Computed values

γ-BiB3O6 | DFT (r2SCAN) | volume per atom: 9.2 A^3/atom; vs experiment: BiB3O6 (C2): volume = 11.13 Å³/atom (diffraction)